Simulation summary

crystal; symmetry; measured; functional; result
trigonal V₃WAl₂C₂; P3m1, #156; -; DFT-PBEsol; "elastic constant C33 337.4 GPa; elastic constant C44 158.4 GPa; Poisson's ratio (Hill average) 0.209; longitudinal speed of sound in a polycrystal 7.280 km/s; transverse speed of sound in a polycrystal 4.417 km/s; elastic Debye temperature 633.7 K"
trigonal Cd₂SnS₂Te; P3m1, #156; -; DFT-PBEsol; "elastic constant C33 90.87 GPa; elastic constant C44 27.90 GPa; Poisson's ratio (Hill average) 0.333; longitudinal speed of sound in a polycrystal 3.911 km/s; transverse speed of sound in a polycrystal 1.956 km/s; elastic Debye temperature 228.9 K"
hexagonal PbAgBi; P6₃mc, #186; -; DFT-HSE06; "elastic constant C33 47.92 GPa; elastic constant C44 22.37 GPa; Poisson's ratio (Hill average) 0.354; longitudinal speed of sound in a polycrystal 2.532 km/s; transverse speed of sound in a polycrystal 1.203 km/s; elastic Debye temperature 132.5 K"
ScPd6Sb; P4/mmm; -; DFT-PBEsol; "elastic constant C33 245.7 GPa; elastic constant C44 87.28 GPa; Poisson's ratio (Hill average) 0.329; longitudinal speed of sound in a polycrystal 4.966 km/s; transverse speed of sound in a polycrystal 2.507 km/s; elastic Debye temperature 335.4 K"
tetragonal CGe₁₃; I4̄m2, #119; -; DFT-PBEsol; "elastic constant C33 121.0 GPa; elastic constant C44 59.20 GPa; Poisson's ratio (Hill average) 0.238; Vickers hardness (empirical estimate) 7.130 GPa; longitudinal speed of sound in a polycrystal 5.053 km/s; transverse speed of sound in a polycrystal 2.962 km/s"
rhombohedral Zr₃Nb₃N₄; R32, #155; -; DFT-PBEsol; "elastic constant C33 397.9 GPa; elastic constant C44 113.0 GPa; Poisson's ratio (Hill average) 0.291; longitudinal speed of sound in a polycrystal 7.316 km/s; transverse speed of sound in a polycrystal 3.974 km/s; elastic Debye temperature 560.5 K"
tetragonal ZrTa₇; P4/mmm, #123; -; DFT-PBEsol; "elastic constant C33 236.7 GPa; elastic constant C44 62.77 GPa; Poisson's ratio (Hill average) 0.367; longitudinal speed of sound in a polycrystal 4.073 km/s; transverse speed of sound in a polycrystal 1.866 km/s; elastic Debye temperature 238.4 K"
tetragonal GaN; P4₂/mnm, #136; "GaN (P63mc): Poisson's ratio = 0.23 (biaxial strain, survey of literature data, x-ray lattice strain), transverse speed of sound = 4.44 km/s (from the single-crystal elastic constants); GaN (phase not stated): Vickers hardness = 10.8 GPa (single crystal, 298 K, average over 0.5-3 N loads); GaN (wurtzite, P63mc): longitudinal speed of sound = 8 km/s"; DFT-PBEsol; "elastic constant C33 368.9 GPa; elastic constant C44 85.69 GPa; Poisson's ratio (Hill average) 0.284; Vickers hardness (empirical estimate) 13.35 GPa; longitudinal speed of sound in a polycrystal 7.086 km/s; transverse speed of sound in a polycrystal 3.889 km/s"
Hf3S4Te2; P-3m1; -; rVV10; "elastic constant C33 41.26 GPa; elastic constant C44 9.64 GPa; Poisson's ratio (Hill average) 0.247"
hexagonal TiTaInC; P6₃mc, #186; -; DFT-PBEsol; "elastic constant C33 282.6 GPa; elastic constant C44 112.5 GPa; Poisson's ratio (Hill average) 0.234; longitudinal speed of sound in a polycrystal 5.604 km/s; transverse speed of sound in a polycrystal 3.304 km/s; elastic Debye temperature 443.3 K"
La2Cu2GeSi; P4mm; -; DFT-PBEsol; "elastic constant C33 107.5 GPa; elastic constant C44 29.19 GPa; Drude plasma energy (mean over directions) 2.597 eV; Drude plasma energy (in the basal plane) 2.986 eV; Drude plasma energy (along c) 1.549 eV; resistivity times mean free path, ρλ (mean over directions) 25.81 10⁻¹⁶ Ω m²"
tetragonal Mg₃BN₃; P4/mmm, #123; -; rVV10; "elastic constant C33 267.3 GPa; elastic constant C44 28.04 GPa; Poisson's ratio (Hill average) 0.296; longitudinal speed of sound in a polycrystal 8.333 km/s; transverse speed of sound in a polycrystal 4.483 km/s; elastic Debye temperature 671.9 K"